{"compound": "ZrTiSi₂", "space_group": "Pmm2, no. 25", "system": "at a pressure of 9 GPa", "method": "r2SCAN meta-GGA", "density of states within about 0.4 eV of the Fermi level [states/eV per atom]": 0.487}
{"compound": "MgHg₅Se₆", "space_group": "R32, no. 155", "system": "fixed MgPb₅Se₆ cell", "method": "LAK", "density of states within about 0.4 eV of the Fermi level [states/eV per atom]": 0.309}
{"compound": "VW₃Se₆Te₂", "space_group": "P6̄m2, no. 187", "method": "DFT-LDA", "remark": "doubtful: the average over energy may be far from the value at the Fermi level itself, and can even change the other way", "density of states within about 0.4 eV of the Fermi level [states/eV per atom]": 0.243}
{"compound": "Y2Fe17", "space_group": "R-3m", "experiment": "ordered moment = 1.94 μB (for Fe, 10 K, neutron powder diffraction)", "method": "r2SCAN meta-GGA", "density of states within about 0.4 eV of the Fermi level [states/eV per atom]": 0.588, "spin polarisation near the Fermi level [%]": -41.32, "largest spin moment on one atom [μB]": 2.706}